Simulation summary

According to DFT-PBE, Hf3ZrNb2N6 in P3m1 (-2% biaxial strain in the (0001) plane) has a DOS within ~0.4 eV of E_F of 0.327 states/eV per atom, a strain-induced change in total energy of 13.31 meV atom⁻¹ and a mean biaxial stress (tension positive) of -8.735 GPa. At the DFT-r2SCAN level, VNb2TaO8 in Cmmm (remark: doubtful: it includes the strain energy of another functional's geometry) shows a formation enthalpy of -2.91 eV atom⁻¹. According to DFT-PBE, YScAl₂As₄ in R3̄m has a DOS within ~0.4 eV of E_F of 0.271 states/eV per atom. At the DFT-PBEsol level, HfPtSi in Pnma (-1% biaxial strain in the (001) plane) shows a mean atomic volume of 15.6 Å3/atom. Experiment gives unstrained HfPtSi (Pnma) a volume of 15.91 Å³/atom (diffraction). According to DFT (LDA), ZnMnTe₂ in Pmmm has a mean atomic volume of 21.6 Å3/atom. According to DFT-PBEsol, FeCoNi in P3m1 has a formation enthalpy of 0.04 eV atom⁻¹. According to WC, spinel MgAl₂S₄ has a formation enthalpy of -1.25 eV atom⁻¹. According to DFT (LDA), Co₂P in Fm3̄m (+0.75% biaxial strain in the (001) plane) (remark: without LO-TO splitting) has a highest-frequency Γ mode without LO–TO splitting of 436 cm⁻¹. At the optB88-vdW level, BiVSe₄ in P6̄m2 shows a DOS within ~0.2 eV of E_F of 0.571 states/eV per atom, a spin polarization near the Fermi level of -15.42 % and a largest atomic spin magnetic moment of 1.002 Bohr magnetons. According to vdW-DF-C09, LiBiMoO₆ in Imma has an electron effective mass m* of 1.05 m0. According to WC, CoCuAl₂ in P4/mmm (at 4 GPa) has a DOS within ~0.2 eV of E_F of 0.411 states/eV per atom, an average Fermi velocity of 5.348 10⁵ m/s, a spin polarization near the Fermi level of 1.30 % and a largest atomic spin magnetic moment of 0.428 Bohr magnetons. According to TPSS, Y₂TaNbO₈ in P2 has a theoretical min. direct gap of 3.896 eV. According to DFT-PBE, LiNbO₃ in C2/m has a mean atomic volume of 12.6 Å3/atom. When LiNbO3 (R3c) is measured, the volume is 10.62 Å³/atom (diffraction). At the revPBE level, NbRu in Cmmm shows a DOS within ~0.2 eV of E_F of 1.209 states/eV per atom and an average Fermi velocity of 4.520 10⁵ m/s. According to PET-OMat-S (machine-learned potential), LuGaPAs in Pmm2 (-1.6% biaxial strain in the (010) plane) has a min. optical phonon freq. at Γ (imag. as negative) of 51.70 cm⁻¹. According to SevenNet-0 (machine-learned potential), ZrN in F4̄3m (on the lattice of NbN) (remark: without LO-TO splitting) has a highest-frequency Γ mode without LO–TO splitting of 445 cm⁻¹.